Simulation summary

Compound & Space group & Case & Theory & Remark & Result & measured \\
\hline
rubidium lutetium telluride RbLuTe₂ & P6₃/mmc & - & r2SCAN & - & calculated smallest valence-to-conduction band gap at the same k-point 2.574 eV & - \\
Al₂PtCo₂IrMn₂ & P4̄m2 & - & HSEsol & - & magnetic moment 1.26 Bohr magnetons per atom & - \\
intermetallic FeCoAl₂ & P4/mmm & - & r2SCAN & doubtful: it relaxed to a cell whose proportions differ from the given one's by over 8% & enthalpy of formation -0.38 eV/atom & - \\
barium strontium titanium oxide BaSrTi₂O₆ & P4/mmm & - & r2SCAN & - & calculated smallest valence-to-conduction band gap at the same k-point 2.287 eV & BaSrTi2O6 (alloy, Pm-3m): smallest direct gap 3.96 eV (film, optical transmittance) \\
manganese aluminum oxide MnAlO₃ & R3̄ & - & r2SCAN & not the ground state & enthalpy of formation -2.64 eV/atom & - \\
Ti & Im3̄m & - & r²SCAN+SOC & - & average DOS within approximately ±0.2 eV of the Fermi level 2.212 states/eV per atom; Fermi velocity averaged over the Fermi surface 2.963 10⁵ m/s & - \\
TlLi₂AsS₄ & I4̄2m & - & PBEsol & - & Debye temperature (elastic) 224.3 K & - \\
NiMo2Si2 & C2/m & - & r2SCAN & - & volume per atom 13.2 A^3/atom & - \\
NiSeBr & C2/m & on the lattice of PdSeBr & HSE06 & - & calculated smallest valence-to-conduction band gap at the same k-point 2.195 eV & - \\
NaCd2InSe4 & I-42m & - & PET-OMAD-S+D3(BJ) (machine-learned potential) & - & enthalpy of formation -0.59 eV/atom & - \\
Na2BaSrB2O6 & Cm & -1% biaxial strain in the (100) plane & r2SCAN & - & effective mass of electrons 0.55 mₑ & - \\
Xe & Fm3̄m & - & rVV10 & - & volume per atom 54.1 A^3/atom & - \\
Ta7Cr6 & R-3m & - & PBEsol & - & calculated band gap 0.00 eV & - \\
L12 Ir₃Sc & - & - & PET-OMat-S (machine-learned potential) & - & bulk modulus B0 219 GPa & - \\
B-type Y₂O₃ & - & under 20 GPa pressure & PBEsol & - & effective mass of electrons 1.18 mₑ & - \\
Al₅In₂P₅Sb₂ & R3m & - & MACE-MPA-0 (machine-learned potential) & - & bulk modulus B0 73 GPa & - \\
Au2CuZrTe4 & I-42m & - & r2SCAN & - & average DOS within approximately ±0.2 eV of the Fermi level 0.817 states/eV per atom & - \\
SrHg4Ge3 & P4/mmm & - & HSE12s+SOC & - & calculated band gap 0.00 eV & - \\
lead tin oxide PbSnO₃ & R3̄ & [11̄00] axis strained uniaxially by +4.5% & SevenNet-l3i5 (machine-learned potential) & - & volume per atom 17.0 A^3/atom & unstrained PbSnO3 (Fd-3m): volume 15.39 Å³/atom (diffraction) \\
intermetallic Hf₄Fe₃Rh & P4/mmm & - & PBEsol+DMFT & - & calculated band gap 0.00 eV & - \\
AtIBr2 & Cmc21 & - & r²SCAN+D4 & doubtful & effective mass of electrons 0.37 mₑ & - \\
P₈S₉ & R3̄m & - & rev-vdW-DF2 & - & volume per atom 18.3 A^3/atom & - \\
Al₃HfC₃Si & R3m & - & HSE06 & - & enthalpy of formation -0.05 eV/atom & - \\
WTe3 & Cmcm & - & vdW-DF-cx & - & average DOS within approximately ±0.2 eV of the Fermi level 0.456 states/eV per atom & - \\
LaBi3Mo4N12 & C2 & - & PET-OMAD-S (machine-learned potential) & without LO-TO splitting & highest optical phonon frequency at Γ 986 1/cm & - \\
Cu₂K₂STe & Amm2 & - & SCAN & - & enthalpy of formation -0.74 eV/atom & - \\
C₂CuN₂Se₂ & P2₁/c & in the unit cell of C₂HgN₂Se₂ & HSE06+D3(BJ) & - & calculated band gap 0.00 eV & - \\
intermetallic Co₂Pt₇ & P3̄1m & - & PBEsol & - & average DOS within approximately ±0.2 eV of the Fermi level 1.173 states/eV per atom; spin polarisation near the Fermi level -36.20 %; shear modulus (VRH average) 102.7 GPa; E_VRH 273.4 GPa; C11 428.9 GPa; C12 200.3 GPa & - \\
calcium ruthenium oxide Ca₂Ru₃O₈ & C2/m & - & PBEsol & without LO-TO splitting & highest optical phonon frequency at Γ 714 1/cm & - \\
intermetallic Ta₃W₂Mo₃ & Pmmm & +2% isotropic strain within the (001) plane & r2SCAN & - & longest Mo bond length in the first coordination shell 2.815 angstrom; out-of-plane strain ε⊥ for the (001) orientation -1.472 % & - \\
ZrTi2W & P4/mmm & - & HSE06 & - & calculated band gap 0.00 eV & - \\
intermetallic AgGa & Pm3̄m & - & rev-vdW-DF2 & - & volume per atom 17.6 A^3/atom & volume 15.94 Å³/atom (diffraction) \\